Simulation summary

[PBEsol] tetragonal ordered Hf0.5Zr0.5N in P4/mmm: volume per atom = 11.6 Å3/atom
[PBEsol] tetragonal BaHg2PAs in P4mm: volume per atom = 29.3 Å3/atom
[PET-OMat-S (machine-learned potential)] trigonal AlB3N2P2 in P3m1, at 1 GPa: volume per atom = 9.9 Å3/atom
[MACE-MPA-0 (machine-learned potential)] tetragonal NbO2 in I41/a: volume per atom = 12.2 Å3/atom
[PBEsol] HfNb2N3 in I4/mmm, +1% uniaxial strain along [001]: volume per atom = 10.9 Å3/atom
[PBEsol] SiSn in I-4m2, at 6 GPa: volume per atom = 19.6 Å3/atom
[PET-OMat-S (machine-learned potential)] orthorhombic YGaAlN3 in Imm2: volume per atom = 11.2 Å3/atom
[SevenNet-l3i5 (machine-learned potential)] KNaTaNbO6 in Pmmm: volume per atom = 13.0 Å3/atom
[PBEsol] monoclinic HfO2: volume per atom = 11.2 Å3/atom [experimental value: volume 11.53 Å³/atom (diffraction)]
[LDA] TlSe-type TlS: volume per atom = 24.2 Å3/atom [experimental value: volume 25.76 Å³/atom (diffraction)]
[LDA] Rh in Fm-3m, at 12 GPa: volume per atom = 12.8 Å3/atom [experimental value: Rh (Fm-3m) at ambient pressure: volume 13.75 Å³/atom (diffraction)]
[PBE] hexagonal Y2STe2 in P-6m2: volume per atom = 34.2 Å3/atom
[PBE+D3(BJ)] Pt5SSe5Te4 in P3m1, -3% biaxial strain in the (0001) plane: volume per atom = 20.8 Å3/atom
[PBE] orthorhombic Li2In3Sn2Pb in Pmmm: volume per atom = 25.2 Å3/atom
[PET-MAD-S 1.6 (machine-learned potential)] monoclinic ordered Sn0.4Si0.6 in C2/m: volume per atom = 25.4 Å3/atom
[PBE] hexagonal LaNi2Zn in P63/mmc, -1.5% biaxial strain in the (10-10) plane: volume per atom = 16.4 Å3/atom
[SCAN] WC-type NbN in P-6m2: volume per atom = 11.0 Å3/atom [experimental value: volume 10.44 Å³/atom (diffraction)]
[PBE] rhombohedral Sr4PtO6 in R-3c: volume per atom = 15.4 Å3/atom [experimental value: volume 14.81 Å³/atom (diffraction)]
[LAK] alpha-Mg: volume per atom = 22.3 Å3/atom [experimental value: volume 23.24 Å³/atom (diffraction)]
[PET-OMat-S (machine-learned potential)] cubic Ti3SiC4 in P-43m: volume per atom = 12.6 Å3/atom
[PET-MAD-S 1.6 (machine-learned potential)] tetragonal PbTiO2S in P4mm, at 5 GPa: volume per atom = 15.7 Å3/atom
[PET-OMAD-S (machine-learned potential)] trigonal TaWCN in P3m1: volume per atom = 12.8 Å3/atom
[TPSS] tetragonal CaBi2Pb in P4/mmm, +0.5% uniaxial strain along [100]: volume per atom = 30.6 Å3/atom
[PET-OMat-S (machine-learned potential)] orthorhombic ordered Zr0.5Ti0.5Si2 in F222, -0.8% uniaxial strain along [010]: volume per atom = 15.4 Å3/atom